First-principles data

crystal & symmetry & case & method & remark & result & experiment \\
\hline
Ag3As11 & Cm & +2% biaxial strain in the (001) plane & EV93 & - & calculated direct band gap 1.037 eV & - \\
Ni₈Sn & I4/mmm, No. 139 & +3% biaxial strain in the (001) plane & SevenNet-l3i5 (machine-learned potential) & - & minimum optical phonon frequency ω_min at the Γ point (imaginary modes negative) 100.9 cm^-1 & - \\
RbAgPtF₆ & P312, No. 149 & - & LDA & - & V/N 17 Å^3/atom & - \\
AgH₄MoNO₄ & I4̄, No. 82 & - & rVV10 & doubtful & harmonic average of the effective mass of holes over crystal directions 5.984 m0 & - \\
In2AlN2P & P3m1 & - & PBEsol & - & V/N 17 Å^3/atom & - \\
RbKAgRhH₆ & P3m1, No. 156 & - & TASK & doubtful & harmonic average of the effective mass of holes over crystal directions 1.486 m0 & - \\
RbTaSI₄ & C2, No. 5 & - & rVV10 & - & calculated band gap 1.2 eV & - \\
CaPd₇ & Fm3̄m, No. 225 & - & HSE06 & - & calculated band gap 0.0 eV & - \\
HgZn5Te6 & P3m1 & - & r²SCAN & - & m_e* 0.09 m0 & - \\
FrBe₂BO₃F₂ & R32, No. 155 & - & r2SCAN+D3(BJ) & - & minimum optical phonon frequency ω_min at the Γ point (imaginary modes negative) 64.12 cm^-1; mean clamped-ion dielectric constant 2.324; long-wavelength index of refraction (isotropic average) 1.524; signed birefringence (n_ε − n_ω) -0.056 & - \\
BaSrCu4 & Immm & - & HSE06 & - & density of states within about 0.2 eV of the Fermi energy 0.330 states/eV per atom & - \\
ordered SrZn₀.₅Cd₀.₅OTe & Cm, No. 8 & - & r²SCAN & - & static relative permittivity 12 & - \\
Ti₃AuN & Pm3̄m, No. 221 & - & HISS & doubtful: the cells may be in different spin or electronic states, so their differences needn't come from the stated change & density of states within about 0.2 eV of the Fermi energy 0.261 states/eV per atom; spin polarization near E_F 24.14 %; max. atomic spin moment m_s 0.474 Bohr magnetons & - \\
CaNiSi₂ & C2/m, No. 12 & - & r2SCAN+rVV10 & - & V/N 17 Å^3/atom & - \\
Zn₂SnSe₄ & I4̄, No. 82 & - & PBEsol & - & bulk modulus 39 GPa & - \\
Cu2InGaTe4 & I-4 & +1.5% biaxial strain in the (110) plane & HSE06 & - & calculated direct band gap 1.036 eV; E(ε) − E(0) 3.840 meV/atom; mean in-plane stress (negative in compression) 1.383 GPa & Cu2InGaTe4 (alloy, I-42d): band gap = 1.27 eV (film, optical absorption) \\